Computed values

With DFT (PBEsol), we obtain for Zn2SSe in Cm (under biaxial strain of -0.5% in the (100) plane) an electron effective mass m* of 0.13 m_0.
With PET-MAD-S 1.6 (machine-learned potential), we obtain for hexagonal zinc(II) selenide an average volume per atom of 22.8 Å³/atom. Experiment gives it a volume of 22.39 Å³/atom (diffraction).
Calculations on AuCuSn2 in Imm2 (-3% biaxial strain in the (100) plane) with DFT-LDA (remark: doubtful: the k-mesh, or the interpolation on it, may be too coarse) yield a DOS near EF (about ±0.2 eV) of 0.356 states/eV per atom.
With DFT (PBEsol), we obtain for GeSi3C3Sn in P3m1 (under biaxial strain of +1.5% in the (0001) plane) a strain along the (0001) plane normal of -0.838 %.
Calculations on W3Hf5Si6Ge2 in Pmm2 with DFT-LDA (remark: doubtful: it includes the strain energy of another functional's geometry) yield a ΔEf of -0.29 eV per atom.
Calculations on cadmium chromate (CdCrO4) in I4_1/amd with LAK (remark: doubtful: it includes the strain energy of another functional's geometry) yield a ΔEf of -1.69 eV per atom.
Calculations on Zn3Al2SnO8 (zinc aluminum tin oxide) in Cm with MACE-MPA-0 (machine-learned potential) yield an incompressibility of 164 GPa.
With PBE+U, we obtain for CuFeMnO4 in Cmcm a net magnetization of 0.28 Bohr magnetons per atom.
With PET-OMAD-S (machine-learned potential), we obtain for In4GaAs2Sb3 in Cm (under biaxial strain of +1.5% in the (100) plane) an average volume per atom of 31.2 Å³/atom.
With PBE+D3(BJ), we obtain for V3WS8 (vanadium tungsten sulfide) in Imm2 a DOS near EF (about ±0.4 eV) of 0.480 states/eV per atom, a degree of spin polarisation around EF of -14.33 % and a maximum spin magnetic moment on a single atom of 0.759 Bohr magnetons.
Calculations on Ti3CrZn2C (titanium chromium zinc carbide) in Fd-3m with DFT (PBE) yield an a of 11.59 angstrom.
Calculations on K4PBr in R-3m with DFT (PBEsol) yield an incompressibility of 11 GPa.
With DFT (PBEsol), we obtain for In3GaSe4 (indium gallium selenide) in I422 (under biaxial strain of +1.2% in the (110) plane) a strain along the (110) plane normal of -0.822 %.
Calculations on cubic perovskite SrVO3 (opposite spins on successive (001) layers) with DFT (PBEsol) (remark: doubtful) yield a net magnetization of 0.00 Bohr magnetons per atom.
With PET-MAD-S 1.6 (machine-learned potential), we obtain for Ga4B2N3As3 in Cm a ΔEf of 0.00 eV per atom.
With DFT (PBE), we obtain for CoNi4Si10 (cobalt nickel silicide) in Immm (uniaxial [001] strain of +2%) a DOS near EF (about ±0.4 eV) of 0.240 states/eV per atom, a strain energy of 2.395 meV/atom and a tension-positive uniaxial stress of 3.121 GPa.